DFT results

Cs$_3$K$_2$Co$_2$F$_{12}$ (Pm) / r²SCAN+U / atomic volume 18 A^3/atom
TaVC (Pca2$_1$) / r2SCAN / atomic volume 12 A^3/atom
gallium oxychloride (Pmmn) / r²SCAN+rVV10 / atomic volume 16 A^3/atom
NaSnAs (P6$_3$mc) / r2SCAN / atomic volume 28 A^3/atom
TiTaVB$_6$ (P-6m2) / r2SCAN / atomic volume 8 A^3/atom
Mg$_2$MnGe$_2$ (Cmcm) / r2SCAN / atomic volume 18 A^3/atom
Rb$_2$LiTaO$_4$ (P2/c) / r²SCAN+rVV10 / atomic volume 14 A^3/atom
Ge$_2$SiO$_6$ (Pmc2$_1$) / r²SCAN+rVV10 / atomic volume 10 A^3/atom
SnBi$_2$ (R-3m) / r2SCAN / atomic volume 39 A^3/atom
Ca$_3$U$_2$O$_9$ (C2/c) / r²SCAN+rVV10 / atomic volume 15 A^3/atom
MgMnPt (Pnma) / r2SCAN / atomic volume 16 A^3/atom
CaMgAg (Pnma) / r2SCAN / atomic volume 25 A^3/atom
Y$_3$Mn$_3$Ga$_2$B (P-62m) / r2SCAN / atomic volume 19 A^3/atom
n = 3 Ruddlesden–Popper Sr$_4$Ti$_3$O$_{10}$ / r²SCAN+rVV10 / atomic volume 13 A^3/atom
Na$_2$BaZnAs$_2$ (Pmc2$_1$) / r2SCAN / atomic volume 26 A^3/atom
TlOF (Pnma) / r2SCAN / atomic volume 12 A^3/atom
Li3NdBi2 (P-3m1) / r2SCAN / atomic volume 24 A^3/atom [experiment: volume = 23.26 Å³/atom (200 K, diffraction)]
TiCCl$_4$F$_4$ (P-1) / r2SCAN / atomic volume 21 A^3/atom
SbSBrCl$_6$ (Fmm2) / r²SCAN+D4 / atomic volume 30 A^3/atom
ReTiBa2O6 (Fm-3m) / r2SCAN / atomic volume 13 A^3/atom
Sr$_2$GeTcO$_6$ (Fm-3m) / r2SCAN / atomic volume 12 A^3/atom
TiTaGaC (P6$_3$mc) / PBE / atomic volume 14 A^3/atom
ZnLi2B2O5 (P1) / HSE06 / atomic volume 10 A^3/atom
KPt$_2$Zn$_3$ (P6/mmm) / r2SCAN / atomic volume 19 A^3/atom